formula & space group & system & observed & theory & remark & result \\
\hline
orthorhombic Mn$_{2}$InP$_{2}$ & Cmmm, #65 & - & - & PBEsol & not the ground state & density 5.801 g/cm³; mean distance to the nearest neighbour 2.430 Å; lattice constant a 3.760 Å; lattice constant b 15.81 Å; lattice constant c 2.761 Å; mean distance from the P site to its 2 nearest neighbours 2.347 Å \\
tetragonal SrRuNiSi$_{2}$ & I$\bar{4}$m2, #119 & - & - & r2SCAN & - & density 5.766 g/cm³; mean distance to the nearest neighbour 2.512 Å; lattice constant a 4.018 Å; lattice constant c 10.83 Å; mean distance from the Ni site to its 4 nearest neighbours 2.335 Å \\
TaMoIr10 & C2/m & - & - & r2SCAN & - & density 20.97 g/cm³; mean distance to the nearest neighbour 2.698 Å; lattice constant a 7.747 Å; lattice constant b 7.767 Å; lattice constant c 6.105 Å; β of the conventional cell 108.5 ° \\
orthorhombic HfVC & Fmmm, #69 & - & - & PBEsol & - & density 11.18 g/cm³; mean distance to the nearest neighbour 2.351 Å; lattice constant a 4.847 Å; lattice constant b 7.624 Å; lattice constant c 7.761 Å; mean distance from the V site to its 4 nearest neighbours 2.345 Å \\
PtCu2Al & I-4m2 & - & - & PBEsol & - & density 11.27 g/cm³; mean distance to the nearest neighbour 2.622 Å; lattice constant a 3.742 Å; lattice constant c 7.345 Å; mean distance from the Cu site to its 12 nearest neighbours 2.630 Å \\
ZrV2C2 & R-3m & - & - & r2SCAN & - & density 6.103 g/cm³; mean distance to the nearest neighbour 2.089 Å; lattice constant a 3.064 Å; lattice constant c 21.80 Å; mean distance from the Zr site to its 6 nearest neighbours 2.328 Å \\
Zn3S2Te & P3m1 & - & - & r2SCAN & - & density 4.787 g/cm³; mean distance to the nearest neighbour 2.378 Å; lattice constant a 3.987 Å; lattice constant c 9.773 Å; mean distance from the Zn site to its 4 nearest neighbours 2.447 Å \\
monoclinic FeRu$_{3}$Pt$_{8}$ & C2/m, #12 & - & - & PBEsol & not the ground state & density 18.51 g/cm³; mean distance to the nearest neighbour 2.671 Å; lattice constant a 7.688 Å; lattice constant b 7.686 Å; lattice constant c 6.138 Å; β of the conventional cell 108.2 ° \\
AgCaScF6 & P3 & - & - & PBEsol & - & density 4.897 g/cm³; mean distance to the nearest neighbour 2.214 Å; lattice constant a 6.010 Å; lattice constant c 3.327 Å; mean distance from the Ag site to its 6 nearest neighbours 2.518 Å \\
tetragonal CsAgZnTe$_{2}$ & I$\bar{4}$m2, #119 & - & - & r2SCAN & - & density 5.765 g/cm³; mean distance to the nearest neighbour 3.032 Å; lattice constant a 4.514 Å; lattice constant c 15.87 Å; mean distance from the Zn site to its 8 nearest neighbours 2.999 Å \\
monoclinic Sr$_{4}$RuN$_{4}$ & C2/c, #15 & - & - & r2SCAN & - & density 5.061 g/cm³; mean distance to the nearest neighbour 2.198 Å; lattice constant a 6.658 Å; lattice constant b 12.18 Å; lattice constant c 8.564 Å; β of the conventional cell 106.4 ° \\
CrB-type calcium monosilicide & - & - & density = 2.39 g/cm³, a = 4.59, b = 10.795, c = 3.91 Å (diffraction, on the paper's own axes) & PBEsol & - & density 2.453 g/cm³; mean distance to the nearest neighbour 2.741 Å; lattice constant a 4.477 Å; lattice constant b 10.66 Å; lattice constant c 3.867 Å; mean distance from the Si site to its 9 nearest neighbours 2.943 Å \\
orthorhombic ZrWO$_{4}$ & Cmmm, #65 & - & - & r2SCAN & - & density 7.750 g/cm³; mean distance to the nearest neighbour 2.024 Å; lattice constant a 6.779 Å; lattice constant b 6.936 Å; lattice constant c 3.090 Å; mean distance from the Zr site to its 6 nearest neighbours 2.099 Å \\
orthorhombic BeZnCd$_{2}$SeTe$_{3}$ & Amm2, #38 & - & - & r2SCAN & - & density 5.531 g/cm³; mean distance to the nearest neighbour 2.527 Å; lattice constant a 4.272 Å; lattice constant b 8.594 Å; lattice constant c 12.45 Å; mean distance from Zn to its 4 nearest neighbours 2.588 Å \\
tetragonal Ca$_{4}$Ag & I4/m, #87 & - & - & r2SCAN & - & density 2.497 g/cm³; mean distance to the nearest neighbour 3.208 Å; lattice constant a 9.700 Å; lattice constant c 3.791 Å; mean distance from the Ag site to its 8 nearest neighbours 3.208 Å \\
cubic Ba$_{2}$MnTeO$_{6}$ & Fm$\bar{3}$m, #225 & -0.75% biaxial strain in the (001) plane & - & HSE06 & not the ground state & density 6.667 g/cm³; mean distance to the nearest neighbour 2.141 Å; shortest distance from Mn to its first shell of neighbours 2.154 Å; longest distance from Mn to its first shell of neighbours 2.211 Å; strain normal to the (001) plane 0.756 % \\
rhombohedral In$_{3}$Al$_{2}$N$_{3}$P$_{2}$ & R3m, #160 & - & - & r2SCAN & - & density 4.878 g/cm³; mean distance to the nearest neighbour 2.091 Å; lattice constant a 3.619 Å; lattice constant c 45.22 Å; mean distance from the In site to its first shell of neighbours 2.196 Å \\
cubic Y$_{6}$AlSnC$_{2}$ & Fm$\bar{3}$m, #225 & - & - & r2SCAN & - & density 5.010 g/cm³; mean distance to the nearest neighbour 2.645 Å; lattice constant a 9.769 Å; mean distance from the Al site to its 12 nearest neighbours 3.454 Å \\
monoclinic Ba$_{3}$Ca$_{3}$SeS$_{5}$ & Cm, #8 & - & - & r2SCAN & - & density 3.759 g/cm³; mean distance to the nearest neighbour 2.965 Å; lattice constant a 7.454 Å; lattice constant b 12.91 Å; lattice constant c 7.507 Å; β of the conventional cell 109.3 ° \\
NbRh2Zn & Fm-3m & - & - & r2SCAN & - & density 10.32 g/cm³; mean distance to the nearest neighbour 2.669 Å; lattice constant a 6.164 Å; mean distance from the Nb site to its 8 nearest neighbours 2.669 Å \\
orthorhombic Zr$_{5}$Ru & Cmmm, #65 & - & - & r2SCAN & - & density 7.241 g/cm³; mean distance to the nearest neighbour 2.877 Å; lattice constant a 5.002 Å; lattice constant b 15.30 Å; lattice constant c 3.340 Å; mean distance from the Zr site to its first shell of neighbours 3.256 Å \\
NaAuSrSe2 & P2/c & - & - & r2SCAN & - & density 5.617 g/cm³; mean distance to the nearest neighbour 2.675 Å; lattice constant a 7.294 Å; lattice constant b 4.841 Å; lattice constant c 8.006 Å; β of the conventional cell 103.2 ° \\
Cd2Mg3S3Se2 & R3m & - & - & HSE06 & - & density 3.642 g/cm³; mean distance to the nearest neighbour 2.514 Å; lattice constant a 4.145 Å; lattice constant c 50.72 Å; mean distance from the Mg site to its 4 nearest neighbours 2.506 Å \\
trigonal La$_{3}$GeTe$_{2}$ & P$\bar{3}$m1, #164 & - & - & r2SCAN & - & density 6.163 g/cm³; mean distance to the nearest neighbour 3.163 Å; lattice constant a 4.530 Å; lattice constant c 11.29 Å; mean distance from the La site to its 6 nearest neighbours 3.225 Å \\